Computed values

orthorhombic Ti3SnO8 [C222, orthorhombic]
functional: SCAN+rVV10
volume per atom: 12 Å3/atom

C49 TiSi2 [Cmcm, orthorhombic]
functional: vdW-DF2
theoretical energy gap: 0.0 eV
experiment: band gap = 0 eV (C49, metallic, no gap)

orthorhombic WMo2Pt [Ama2, orthorhombic]
functional: r²SCAN
electronic DOS in a window of about ±0.2 eV centered on the Fermi energy: 0.898 states/eV per atom

hexagonal HfPdGa [P-6m2, hexagonal]
functional: HSE
volume per atom: 17 Å3/atom
experiment: HfPdGa (P-62c): volume = 16.99 Å³/atom (293 K, diffraction)

tetragonal NaAcPb2S4 [I4/mmm, tetragonal]
functional: optB88-vdW
electron effective mass m*: 0.18 mₑ

SrMg2Bi2 [Fmmm]
functional: r²SCAN
volume per atom: 31 Å3/atom

cubic RbCs2As [Fm-3m, cubic]
functional: GGA-PBEsol
remark: doubtful
average ε∞: 7.803
isotropically averaged refractive index n(λ → ∞): 2.793

rhombohedral Sr3Ca3SnS8 [R-3m, rhombohedral], under uniaxial strain of +1.5% in the [11-20] direction
functional: GGA-PBEsol
remark: doubtful
static εr: 11

Ni3In [P63/mmc], -2.4% uniaxial strain along [1-100], other dimensions held
functional: r²SCAN+rVV10
magnetic moment: 0.2 μB/atom

triclinic Ga4TeS3H4 [P1, triclinic]
functional: PET-OMat-S+D3(BJ) (machine-learned potential)
VRH shear modulus G: 12.12 GPa
E_Hill: 29.33 GPa
highest Γ-point phonon frequency of the simulation cell: 4166 1/cm
Hill-averaged Poisson ratio: 0.211

cubic La3AlO [Pm-3m, cubic]
functional: HSE
theoretical energy gap: 0.0 eV

orthorhombic Sc2S2Te [Immm, orthorhombic], biaxial ε∥ = +4.5%, (100) plane
functional: PBEsol0
theoretical smallest valence-to-conduction band gap at the same k-point: 2.708 eV

orthorhombic PbSi3CGe3 [Amm2, orthorhombic]
functional: HSE
lowest optical phonon frequency at Γ (imaginary shown as negative): 52.99 1/cm

Fe3GaSn2 [P6/mmm]
functional: MACE-MPA-0 (machine-learned potential)
heat of formation: 0.0 eV per atom

rhombohedral CrCl3 [R-3c, rhombohedral], lattice fixed to that of MoCl3
functional: r²SCAN
theoretical smallest valence-to-conduction band gap at the same k-point: 1.717 eV
experiment: unstrained CrCl3 (monoclinic layered, C2/m): optical gap = 3.1 eV (optical transmission)

triclinic CuO2F6 [P-1, triclinic], at 1 GPa
functional: BEEF-vdW
magnetic moment: 0.1 μB/atom

monoclinic AlB5P5As [Pm, monoclinic], under uniaxial strain of -1% in the [010] direction
functional: GFN1-xTB (tight binding)
strain energy: 1.083 meV/atom
applied uniaxial stress (σ > 0 for tension): -2.500 GPa

tetragonal Ga3P2As [I-4m2, tetragonal], biaxial ε∥ = -2%, (001) plane
functional: LDA
theoretical energy gap: 1.1 eV

Cs2SbOF5 [I4mm], on the lattice of Cs2BiOF5
functional: GGA-PBEsol
lowest optical phonon frequency at Γ (imaginary shown as negative): 16.32 1/cm
average ε∞: 2.175
isotropically averaged refractive index n(λ → ∞): 1.475
Δn (ne − no): 0.012

hexagonal CsMgI3 [P63/mmc, hexagonal]
functional: GGA-PBEsol
lowest optical phonon frequency at Γ (imaginary shown as negative): 16.60 1/cm

monoclinic CsCuF5 [C2/m, monoclinic], lattice fixed to that of CsAgF5
functional: HISS
theoretical energy gap: 0.0 eV

cubic ZrFe5 [F-43m, cubic], at 5 GPa
functional: r²SCAN
volume per atom: 13 Å3/atom

ScZrIn [P63/mmc]
functional: r²SCAN
theoretical energy gap: 0.0 eV

Ba2AuAlO4 [P4/mmm]
functional: GGA-PBEsol
remark: doubtful
electron effective mass m*: 1.05 mₑ

monoclinic Lu6As2PSb3 [C2/m, monoclinic]
functional: GGA-PBEsol
heat of formation: -1.2 eV per atom

trigonal RbCdYBr6 [P312, trigonal]
functional: r²SCAN0
theoretical energy gap: 5.7 eV

triclinic Co3V2O8 [P-1, triclinic]
functional: HSE
volume per atom: 12 Å3/atom
experiment: Co3V2O8 (Cmce): volume = 11.07 Å³/atom (diffraction)

rhombohedral Pb3SnO6 [R-3, rhombohedral]
functional: r²SCAN
single-crystal elastic constant C13: 61.77 GPa
single-crystal elastic constant C33: 182.6 GPa
single-crystal elastic constant C44: 55.33 GPa
Hill-averaged Poisson ratio: 0.297
aggregate compressional wave velocity VP: 4.382 km/s
polycrystalline transverse sound velocity: 2.353 km/s

AlB3As4 [R3m], at 20 GPa
functional: r²SCAN
lowest optical phonon frequency at Γ (imaginary shown as negative): 57.07 1/cm

cubic ScTiFe4 [F-43m, cubic]
functional: PBEsol+SOC
remark: doubtful
magnetic moment: 1.0 μB/atom

orthorhombic CdSnAsSb [I212121, orthorhombic]
functional: HSE
heat of formation: -0.1 eV per atom

orthorhombic CsNa5H4F2 [Cmmm, orthorhombic]
functional: SevenNet-l3i5 (machine-learned potential)
volume per atom: 18 Å3/atom